How well do first-principles methods describe Ni(NH3)4(SCN)2 (C2/m)?

Volume. Calculations give 10.44 Å³/atom with r²SCAN+rVV10. Experiment gives 10.89 Å³/atom (diffraction).